First-principles data

Within DFT-r2SCAN, InHg2CuS4 (Pmn2_1) is found to have an E_f of -0.42 eV per atom.

Within DFT-r2SCAN, HgP2 (Pna21) is found to have an E_f of -0.01 eV per atom.

Within DFT-r2SCAN, ScMgAg2F7 (Imm2) is found to have an E_f of -3.02 eV per atom.

Sc5As4S (Immm) was studied in DFT-r2SCAN, where its E_f equals -1.72 eV per atom.

Within r2SCAN+U, FeSiF6 (P-1) is found to have an E_f of -3.11 eV per atom.

CdHgTeSe (R3m) was studied in r2SCAN+rVV10, where its E_f equals -0.40 eV per atom.

Within r2SCAN+U, Fe12O13 (P1) is found to have an E_f of -1.47 eV per atom.

Sn2Ba3O7 (I4/mmm) was studied in DFT-r2SCAN, where its E_f equals -2.55 eV per atom.

TiTaN (P3m1) was studied in DFT-r2SCAN, where its E_f equals -1.27 eV per atom.

NbAu2 (P6/mmm) was studied in DFT-r2SCAN, where its E_f equals -0.17 eV per atom.

Experiment gives Cu3SbSe4 (I-42m) a formation enthalpy of -178.6 kJ/mol (powder, 298 K, EMF). Within DFT-r2SCAN, famatinite-type Cu3SbSe4 is found to have an E_f of -0.23 eV per atom.

CdGeO3 ilmenite (R-3) was studied in DFT-r2SCAN, where its E_f equals -1.63 eV per atom.

Within r2SCAN+U, V3MgO6 (P1) is found to have an E_f of -2.54 eV per atom.

Within DFT-r2SCAN, MoSc2Ba3O9 (P-3m1) is found to have an E_f of -3.25 eV per atom.

Within DFT-r2SCAN, thiospinel Zr2CuS4 is found to have an E_f of -1.55 eV per atom.

Within DFT-r2SCAN, Sc2AsSe (P6_3/mmc) is found to have an E_f of -1.77 eV per atom.

Within DFT-r2SCAN, Mg5Se4S (Immm) is found to have an E_f of -1.50 eV per atom.

Within DFT-r2SCAN, RbLaMo2O8 (P4/nnc) is found to have an E_f of -2.63 eV per atom.

Within r2SCAN+U, tavorite-type FeSO5H (C2/c) is found to have an E_f of -1.54 eV per atom.

PdNdP (P6_3/mmc) was studied in DFT-r2SCAN, where its E_f equals -1.39 eV per atom.

Experiment gives CaC2 (C11, I4/mmm) a formation enthalpy of -59.8 kJ/mol (298 K). Within DFT-r2SCAN, CaC2-III is found to have an E_f of -0.14 eV per atom.

CrAlZnO4 (Imma) was studied in r2SCAN+U, where its E_f equals -2.62 eV per atom.

MgS2O6F2 (P-3) was studied in r2SCAN+rVV10, where its E_f equals -2.01 eV per atom.

Within DFT-r2SCAN, Pt3NaO4 (Pm-3n) is found to have an E_f of -0.91 eV per atom.

ZnMgTeSe (R3m) was studied in r2SCAN+rVV10, where its E_f equals -0.97 eV per atom.

Within DFT-r2SCAN, MnCaLi3N3 (R-3) is found to have an E_f of -0.81 eV per atom.

Experimentally, FeS2 (Pa-3) has a formation enthalpy of -178.2 kJ/mol (pyrite, 298 K). pyrite FeS2 (Pa-3) was studied in DFT-r2SCAN, where its E_f equals -0.51 eV per atom.

TcSr2O4 (I4/mmm) was studied in DFT-r2SCAN, where its E_f equals -2.62 eV per atom.

CuMg2Ba2P3 (P6_3/mmc) was studied in DFT-r2SCAN, where its E_f equals -1.03 eV per atom.

KHoW2O8 (C2/c) was studied in DFT-r2SCAN, where its E_f equals -2.79 eV per atom.

In experiments on SnTe (Fm-3m), the formation enthalpy is -61.3 kJ/mol (298 K). SnTe (Pm-3m) was studied in r2SCAN+rVV10, where its E_f equals 0.00 eV per atom.

As measured, NbS2 (phase not stated) has a formation enthalpy of -356 kJ/mol (298.15 K). Within r2SCAN+rVV10, NbS2 (R-3m) is found to have an E_f of -1.18 eV per atom.